DFT results

When monoclinic InGaAl8As4P6 [Pm, monoclinic] (-0.75% biaxial strain in the (001) plane) is calculated with hybrid DFT (HSE06), the cell parameter a is 6.802 Å, the unit-cell edge length b is 3.922 Å, the c-axis length is 16.35 Å, the density is 3.406 g/cc, the average distance from each atom to its closest neighbor is 2.386 Å and the min. Al–1NN distance is 2.349 Å. When rhombohedral COS [R3m, rhombohedral] is calculated with HSE06+D3, the cell parameter a is 6.356 Å, the c-axis length is 5.884 Å, the density is 1.454 g/cc and the average distance from each atom to its closest neighbor is 1.290 Å. Measurements on it find a = 6.21, c = 5.87 Å (F0_2, below 135 K). When TaNb2Co8Al [R3m] (no spin) is calculated with DFT (PBEsol), the cell parameter a is 4.665 Å, the c-axis length is 22.87 Å, the density is 10.00 g/cc and the average distance from each atom to its closest neighbor is 2.441 Å. When monoclinic Ir7Ni3 [C2/m, monoclinic] is calculated with DFT (PBEsol), the cell parameter a is 13.51 Å, the unit-cell edge length b is 3.750 Å, the c-axis length is 5.294 Å, the density is 19.25 g/cc, the average distance from each atom to its closest neighbor is 2.605 Å and the cell angle beta (conventional cell) is 102.0 degrees. We ran hybrid DFT (HSE06) on tetragonal NaLiRaSnSe4 [I-4, tetragonal] and found that its cell parameter a is 7.373 Å, its c-axis length is 8.651 Å, its density is 4.877 g/cc and its average distance from each atom to its closest neighbor is 2.703 Å. We ran DFT (r2SCAN) on tetragonal Sr2IrO4 [I4/mmm, tetragonal] and found that its cell parameter a is 3.929 Å, its c-axis length is 12.68 Å, its density is 7.323 g/cc and its average distance from each atom to its closest neighbor is 2.125 Å. As measured, it has a = 3.89, c = 12.92 Å (K2MgF4 type). We ran DFT (r2SCAN) on brownmillerite Sr2In2O5 [Ima2, orthorhombic] and found that its cell parameter a is 15.89 Å, its unit-cell edge length b is 6.079 Å, its c-axis length is 5.847 Å, its density is 5.702 g/cc and its average distance from each atom to its closest neighbor is 2.169 Å. In the lab, it shows a = 15.84, b = 6.049, c = 5.81 Å (diffraction, on the paper's own axes). We ran DFT (PBEsol) on NaAuO2 [Cmcm] and found that its cell parameter a is 3.599 Å, its unit-cell edge length b is 11.22 Å, its c-axis length is 5.887 Å, its density is 7.037 g/cc, its average distance from each atom to its closest neighbor is 2.096 Å and its min. Au–1NN distance is 2.001 Å. When tetragonal DyCuNiGe2 [I-4m2, tetragonal] is calculated with DFT (PBEsol), the cell parameter a is 4.007 Å, the c-axis length is 9.987 Å, the density is 8.906 g/cc, the average distance from each atom to its closest neighbor is 2.512 Å, the min. Dy–1NN distance is 3.091 Å and the longest Dy bond length in the first coordination shell is 3.201 Å. When orthorhombic Zr2TiPt4Si4 [Immm, orthorhombic] (-2.4% uniaxial strain along [010]) is calculated with DFT (r2SCAN), the cell parameter a is 4.062 Å, the unit-cell edge length b is 6.611 Å, the c-axis length is 13.01 Å, the density is 10.68 g/cc, the average distance from each atom to its closest neighbor is 2.499 Å and the min. Si–1NN distance is 2.358 Å. We ran DFT (r2SCAN) on Au8In2SnPbSb4 [Cmmm] and found that its cell parameter a is 8.065 Å, its unit-cell edge length b is 11.41 Å, its c-axis length is 8.135 Å, its density is 11.62 g/cc and its average distance from each atom to its closest neighbor is 2.824 Å. We ran DFT (r2SCAN) on BiInO3 [Pna21] (+1.6% uniaxial strain along [010]) and found that its cell parameter a is 5.942 Å, its unit-cell edge length b is 5.728 Å, its c-axis length is 8.380 Å, its density is 8.658 g/cc, its average distance from each atom to its closest neighbor is 2.165 Å and its min. O–1NN distance is 2.140 Å. In experiments on BiInO3 (Pna21), a = 5.955, b = 5.602, c = 8.386 Å (diffraction, on the paper's own axes). We ran DFT (r2SCAN) on monoclinic Mg2Co2Ga3 [C2/m, monoclinic] (+1% biaxial strain in the (001) plane) and found that its cell parameter a is 9.453 Å, its unit-cell edge length b is 3.764 Å, its c-axis length is 6.588 Å, its density is 5.824 g/cc, its average distance from each atom to its closest neighbor is 2.452 Å and its min. Ga–1NN distance is 2.331 Å. When RbLiH2Br2Cl2 [C2] (C2 order with 67% unlike pairs) is calculated with hybrid DFT (HSE06), the cell parameter a is 10.54 Å, the unit-cell edge length b is 8.297 Å, the c-axis length is 5.911 Å, the density is 2.500 g/cc and the average distance from each atom to its closest neighbor is 1.932 Å. When SrAuGe2 [Cmcm] (+1% biaxial strain in the (001) plane) is calculated with DFT (r2SCAN), the cell parameter a is 4.634 Å, the unit-cell edge length b is 18.69 Å, the c-axis length is 4.265 Å, the density is 7.731 g/cc, the average distance from each atom to its closest neighbor is 2.769 Å and the min. Ge–1NN distance is 2.527 Å. We ran DFT (r2SCAN) on hexagonal MoN [P63/mmc, hexagonal] (-1.5% biaxial strain in the (11-20) plane) and found that its cell parameter a is 2.822 Å, its c-axis length is 11.22 Å, its density is 9.319 g/cc, its average distance from each atom to its closest neighbor is 2.132 Å, its min. Mo–1NN distance is 2.114 Å and its longest Mo bond length in the first coordination shell is 2.193 Å. When unstrained MoN (hexagonal) is measured, the density is 9.2 g/cm³ (298 K). We ran DFT (r2SCAN) on tetragonal Hf2AuAl [I4/mmm, tetragonal] and found that its cell parameter a is 4.242 Å, its c-axis length is 8.279 Å, its density is 12.95 g/cc and its average distance from each atom to its closest neighbor is 2.963 Å. We ran hybrid DFT (HSE06) on BaIrPtO6 [P312] (+1% biaxial strain in the (0001) plane) and found that its cell parameter a is 5.312 Å, its c-axis length is 5.670 Å, its density is 7.438 g/cc, its average distance from each atom to its closest neighbor is 2.031 Å, its min. Pt–1NN distance is 2.005 Å and its longest Pt bond length in the first coordination shell is 2.005 Å. We ran hybrid DFT (HSE06) on orthorhombic Ga3AlPAs3 [Pmm2, orthorhombic] (+1.5% uniaxial strain along [100]) and found that its cell parameter a is 4.035 Å, its unit-cell edge length b is 7.948 Å, its c-axis length is 5.584 Å, its density is 4.561 g/cc, its average distance from each atom to its closest neighbor is 2.419 Å and its min. Ga–1NN distance is 2.383 Å. We ran r²SCAN+D3(BJ) on trigonal ZrTaSTe3 [P3m1, trigonal] and found that its cell parameter a is 3.733 Å, its c-axis length is 13.23 Å, its density is 7.144 g/cc, its average distance from each atom to its closest neighbor is 2.740 Å, its min. Te–1NN distance is 2.820 Å and its longest Te bond length in the first coordination shell is 2.863 Å. We ran DFT (r2SCAN) on Ag2Cd2InGa [Pm] (+1.2% biaxial strain in the (001) plane) and found that its cell parameter a is 5.605 Å, its unit-cell edge length b is 3.114 Å, its c-axis length is 6.976 Å, its density is 8.542 g/cc, its average distance from each atom to its closest neighbor is 2.849 Å and its min. Cd–1NN distance is 2.888 Å. We ran DFT (r2SCAN) on orthorhombic Zr2Zn3Al3 [Pmmm, orthorhombic] (+0.75% biaxial strain in the (100) plane) and found that its cell parameter a is 4.033 Å, its unit-cell edge length b is 4.107 Å, its c-axis length is 8.105 Å, its density is 5.684 g/cc, its average distance from each atom to its closest neighbor is 2.853 Å and its min. Zn–1NN distance is 2.846 Å. When K2Se5 [C2/m] (at 4 GPa) is calculated with hybrid DFT (HSE06), the cell parameter a is 10.21 Å, the unit-cell edge length b is 7.913 Å, the c-axis length is 4.951 Å, the density is 4.395 g/cc, the average distance from each atom to its closest neighbor is 2.639 Å and the min. Se–1NN distance is 2.354 Å. We ran DFT (r2SCAN) on monoclinic CuSn2Sb3 [Cm, monoclinic] (+1% biaxial strain in the (001) plane) and found that its cell parameter a is 7.813 Å, its unit-cell edge length b is 13.55 Å, its c-axis length is 7.713 Å, its density is 5.758 g/cc, its average distance from each atom to its closest neighbor is 2.681 Å and its min. Cu–1NN distance is 2.551 Å.